First-principles data

We ran r2SCAN on H2 K1 Pd1 Rb1 [Cmcm] and found that its mean K–neighbor distance (5 nearest neighbors) is 2.950 angstrom.

We ran MACE-MPA-0 (machine-learned potential) on Ag1 Ni1 Ru2 [P4mm] and found that its elastic tensor component C44 is 76.92 GPa, its Poisson's ratio νH in the Hill approximation is 0.288, its polycrystalline longitudinal elastic wave velocity vl is 4.921 km/s, its transverse sound velocity vt of the polycrystalline aggregate is 2.684 km/s and its Debye characteristic temperature from elastic data is 368.5 K.

As measured, unstrained AlAs (zinc blende, F-43m) has a highest zone-centre phonon of 363 cm⁻¹ (Raman). We ran optB88-vdW on NiAs-type AlAs [P63/mmc] (+2.4% biaxial strain in the (0001) plane) (remark: without LO-TO splitting) and found that its top zone-centre optical mode is 385 1/cm.

When Si7 Sn1 [P3m1] (-2.4% [1-100] uniaxial strain) is calculated with vdW-DF3-opt1, the N(E) within ~0.2 eV of EF is 0.086 states/eV per atom.

Experimentally, unstrained CaF2 (Fm-3m) has a density of 3.18 g/cm³ (natural). When fluorite CaF2 (-0.75% [110] uniaxial strain) is calculated with r2SCAN, the crystallographic density Dx is 3.232 g/cc, the avg. NN distance rNN is 2.347 angstrom, the shortest Ca–neighbor distance in the first coordination shell is 2.347 angstrom, the longest Ca–neighbour distance in the first coordination sphere is 2.359 angstrom and the average Poisson strain is 0.234 %.

When Ir1 Ru1 Si2 Sr1 [I-4m2] is calculated with r2SCAN, the (ρλ)_c is 11.99 10⁻¹⁶ Ω m².

When Cd1 Pb1 Se4 Sn2 [P2/m] (under biaxial strain of +1.6% in the (001) plane) is calculated with WC, the E_strain is 2.890 meV atom⁻¹ and the mean biaxial stress (tension positive) is 1.088 GPa.

When Al1 Co2 Si1 [Fm-3m] is calculated with MACE-MPA-0 (machine-learned potential), the formation enthalpy is -0.58 eV atom⁻¹.

When B1 Ga1 P2 [P3m1] (+1% [1-100] uniaxial strain) is calculated with r2SCAN (remark: without LO-TO splitting), the top zone-centre optical mode is 713 1/cm.

When Cd2 Rb2 Sn1 Te4 [C2/m] is calculated with PET-OMAD-S (machine-learned potential), the lowest Γ-point phonon frequency excluding acoustic modes (imaginary reported as negative) is 34.47 1/cm.

We ran PET-OMAD-S (machine-learned potential) on Cd1 O1 [I4/m] (+3.6% [100] uniaxial strain) and found that its E_strain is 3.302 meV atom⁻¹ and its uniaxial stress (+ tensile, − compressive) is 1.709 GPa.

When Sr2LaTaSe6 [R-3] is calculated with TPSSh, the computed VBM–CBM gap is 1.34 eV.

We ran HSE06+D3(BJ) on SnVS3Se [P3m1] and found that its magnetic moment per atom is 0.20 μ_B/atom.

When Cu1 V5 [Cmmm] is calculated with HSE06, the N(E) within ~0.2 eV of EF is 0.684 states/eV per atom.

We ran PBEsol on Cs2SnCl5Br [I4mm] and found that its formation enthalpy is -1.58 eV atom⁻¹.

We ran PBEsol on Ga2 S1 Se1 Te2 Zn1 [P1] (under biaxial strain of -0.8% in the (100) plane) and found that its E_strain is 0.756 meV atom⁻¹ and its mean biaxial stress (tension positive) is -0.591 GPa.

When CuIn3As2Se2 [P-4m2] is calculated with PBEsol, the bulk elastic modulus is 59 GPa.

When Cu5 W1 [R32] is calculated with LAK (remark: doubtful: the cells may be in different spin or electronic states, so their differences needn't come from the stated change), the N(E) within ~0.2 eV of EF is 0.394 states/eV per atom.

We ran PBEsol on Ba1 I1 Se1 [Immm] and found that its bulk elastic modulus is 20 GPa.

We ran PBEsol on Cr2 Mo3 V1 W2 [I4mm] and found that its mean atomic volume is 14.1 Å³ per atom.

We ran r2SCANh on Ag1 Cl6 Fr2 Mo1 [Fm-3m] and found that its maximum local spin moment is 2.319 Bohr magnetons.

When In5As3S2O [Pmm2] is calculated with HSE12, the computed VBM–CBM gap is 1.22 eV.

When Ga4 In1 N5 [Imm2] is calculated with r2SCAN, the mean atomic volume is 12.1 Å³ per atom.

When In5 Sr1 [P6/mmm] (strained +1.12% in shear between [11-20] and [0001]) is calculated with HSE06, the lowest Γ-point phonon frequency excluding acoustic modes (imaginary reported as negative) is 39.12 1/cm.